ordered Ti0.8Zr0.2Se2 [No. 164]; HSE06+D3(BJ) (remark: doubtful: it includes the strain energy of another functional's geometry); ΔHf -1.31 eV per atom
O4 Ta1 Y1 [No. 115]; SevenNet-0 (machine-learned potential) (remark: without LO-TO splitting); highest phonon wavenumber at q = 0 (without LO–TO splitting) 673 cm-1; vs measured: O4 Ta1 Y1 (M fergusonite (monoclinic)): highest zone-centre phonon 825 cm⁻¹ (Raman-active modes only, Raman spectroscopy)
Ge1 Hg1 Pb2 Te4 [No. 65]; DFT-r2SCAN; cell volume per atom 31.5 Å³/atom
ZrPt5Co2 [I4/mmm], spins alternating (100) planes; DFT-PBEsol; crystal density 16.98 g/cm3; mean NN distance 2.637 Å
alpha-CO, -3.6% [001] uniaxial strain; DD-RSH-CAM (remark: doubtful: the cells may differ in a second way, such as a distortion that only some of them made, so their differences needn't come from the stated change); computed minimum direct band gap 12.86 eV
Mg5 Pb1 Se6 [No. 12]; MACE-MPA-0 (machine-learned potential) (remark: without LO-TO splitting); highest phonon wavenumber at q = 0 (without LO–TO splitting) 274 cm-1
Hf2 Pd1 Zn1 [No. 225]; DFT (LDA) (remark: doubtful: it includes the strain energy of another functional's geometry); ΔHf -0.38 eV per atom
Ta1 W7 [No. 139]; OFR2 (remark: doubtful: it includes the strain energy of another functional's geometry); ΔHf -0.05 eV per atom
Hg7 S5 Se1 Te1 [No. 160]; Stillinger-Weber (force field); elastic constant C44 19.11 GPa; isotropic Poisson ratio (VRH) 0.349; aggregate compressional wave velocity VP 3.341 km/s; speed of sound (shear waves, polycrystal) 1.608 km/s; Debye temperature ΘD from the average sound velocity 180.4 K
Pb6SiGeO2 [P4/mmm], on the lattice of Ca6SiGeO2; DFT-HSE06; compression modulus 116 GPa
B3N2Sb [Fmm2]; r2SCAN+D3(BJ); crystal density 3.711 g/cm3; mean NN distance 1.582 Å; cell parameter a 2.576 Å; b-axis lattice constant 6.363 Å; length of lattice vector c 19.90 Å; avg. NN distance at the Sb site (3 neighbors) 2.480 Å
Bi1 O6 Pb2 Sc1 [No. 148]; DFT (LDA); computed minimum direct band gap 1.433 eV
O4 W1 Zn1 [No. 13], (010) plane strained biaxially by -1%; DFT-r2SCAN; cell volume per atom 10.9 Å³/atom; vs measured: unstrained O4 W1 Zn1 (P2/c): volume 11.03 Å³/atom (diffraction)
Cu2 Lu1 O4 [No. 88], -1% [001] uniaxial strain; SevenNet-l3i5 (machine-learned potential); strain energy Es 0.977 meV per atom; uniaxial tensile stress (negative in compression) -2.927 GPa
Cl6 In2 K1 Y1 [No. 146], strained +4.5% in shear between [1-100] and [0001]; DFT-HSE06; mean NN distance 2.783 Å; shortest Cl nearest-neighbour distance 2.621 Å; longest center-to-vertex distance in the Cl coordination polyhedron 2.674 Å
Br1 N1 O1 [No. 62]; evGW0@r2SCAN; computed minimum direct band gap 2.839 eV
C1 Hf10 Si6 [No. 162]; DFT-r2SCAN; ΔHf -0.87 eV per atom
Pd2 Pt1 W1 [No. 139], (001) plane strained biaxially by +4.5%; WC; computed electronic band gap 0.00 eV
Ag3 As1 S4 [No. 31], (100) plane strained biaxially by -1%; DFT-r2SCAN; cell volume per atom 22.3 Å³/atom; vs measured: unstrained Ag3 As1 S4 (Pmn21): volume 22.33 Å³/atom (diffraction)
Ga6 Ge1 Pd8 Sn1 [No. 146], (0001) plane strained biaxially by -0.5%; PET-OMAD-S (machine-learned potential); strain energy Es 0.410 meV per atom; average in-plane normal stress (+ tensile, − compressive) -0.904 GPa
Cu7 W1 [No. 225], at the lattice parameters of WRh7; DFT-PBEsol (remark: doubtful); magnetic moment per atom 0.00 Bohr magnetons per atom
C16H22O8 [No. 2]; rVV10; lowest zone-center optical phonon frequency (negative if imaginary) 49.07 cm-1
InAl3AsSb3 [P3m1], on the lattice of GaAl3AsSb3; DFT-r2SCAN; mean NN distance 2.578 Å; avg. NN distance at the In site (4 neighbors) 2.663 Å
CaLaY2Te4 [Cmmm]; DFT-HSE06; density of states N(E) averaged over approximately EF ± 0.4 eV 0.452 states/eV per atom
Au2 Br8 Sn1 [No. 2]; HSE06+D3(BJ) (remark: doubtful: it includes the strain energy of another functional's geometry); ΔHf -0.43 eV per atom
Ag3Cd [Pm-3m], on the lattice of Ag3In; DFT-PBEsol; isotropic Poisson ratio (VRH) 0.363; aggregate compressional wave velocity VP 3.611 km/s; speed of sound (shear waves, polycrystal) 1.676 km/s; Debye temperature ΘD from the average sound velocity 215.5 K
Au3 Ga1 Sr1 [No. 107]; MACE-MPA-0 (machine-learned potential); lowest zone-center optical phonon frequency (negative if imaginary) 10.02 cm-1
La2 Mo1 O6 [No. 68]; PET-OMat-S (machine-learned potential); compression modulus 94 GPa
Cd1 Pb1 Se2 [No. 123]; DFT-PBEsol; density of states N(E) averaged over approximately EF ± 0.2 eV 0.493 states/eV per atom
C4H12AuN2O6 [No. 15]; rVV10; density of states N(E) averaged over approximately EF ± 0.4 eV 0.111 states/eV per atom
Cs1 In1 S2 [No. 166]; r2SCAN0; computed minimum direct band gap 4.003 eV
O12 Pb4 Ti1 Zr3 [No. 123], under an applied pressure of 2 GPa; DFT-r2SCAN; cell parameter a 4.105 Å; crystal density 8.106 g/cm3; mean NN distance 2.188 Å; avg. NN distance at the Pb site (12 neighbors) 2.897 Å